## TaZrN (space group No. 129)
WC results
density of states within about 0.2 eV of the Fermi level: 0.462 states/eV per atom

## rock-salt MgSe (space group No. 225), +2.4% uniaxial deformation along [001]
DFT (PBEsol) results
lowest optical phonon at the zone centre (negative if imaginary): 141.3 cm⁻¹
mean electronic relative permittivity: 6.645
long-wavelength refractive index (mean over directions): 2.578
birefringence (extraordinary less ordinary index): 0.020
observed: unstrained MgSe (rock salt, Fm-3m): refractive index = 2.44 (at 589 nm); unstrained MgSe (rock-salt, Fm-3m): electronic permittivity = 5.95

## AlInAg2S2Se2 (space group No. 1)
GW (G0W0 from PBEsol) results
calculated band gap: 1.70 eV

## Cd5SSe4 (space group No. 119)
HSE06 hybrid DFT results
calculated band gap: 1.58 eV

## ZnCu2SiTe4 (space group No. 82)
DFT (PBEsol) results
energy of formation: -0.14 eV per atom

## ScLaO3 (space group No. 194)
SevenNet-0 (machine-learned potential) results
volume: 15.3 Å³ per atom
observed: ScLaO3 (Pnma): volume = 13.31 Å³/atom (diffraction)

## Cu3V (space group No. 139)
DFT (PBEsol) results
calculated band gap: 0.00 eV

## B4PAs2Sb (space group Pmm2)
GFN1-xTB (tight binding) results
mean electron mass: 0.42 electron masses

## ZnSn2Pb3Te6 (space group No. 12)
MACE-MPA-0 (machine-learned potential) results
lowest optical phonon at the zone centre (negative if imaginary): -73.22 cm⁻¹

## VPt (space group Pm-3m), on the lattice of VRu
DFT (PBEsol) results
remark: doubtful
density of states within about 0.2 eV of the Fermi level: 1.697 states/eV per atom
mean Fermi velocity: 3.472 10⁵ m/s
spin polarisation near the Fermi level: 20.19 %

## Cs2YbCl4 (space group I4/mmm), +1.5% biaxial strain in the (001) plane, other dimensions held
r2SCAN meta-GGA results
remark: without LO-TO splitting
top optical phonon: 224 cm⁻¹

## NbCaSbO6 (space group No. 8)
optPBE-vdW results
volume: 14.2 Å³ per atom

## MgCN2 (space group No. 166), +0.5% uniaxial deformation along [0001]
DFT (PBEsol) results
volume: 10.9 Å³ per atom

## TiW2Ir (space group P42/mmc), on the lattice of TiV2Ir
DFT-LDA results
density of states within about 0.2 eV of the Fermi level: 0.813 states/eV per atom

## Zn3HgMg2S6 (space group No. 156)
r2SCAN+rVV10 results
volume: 21.3 Å³ per atom

## GaYN2 (space group No. 115), +1% [100] uniaxial strain, lateral dimensions fixed
CAM-B3LYP results
calculated smallest direct gap: 5.783 eV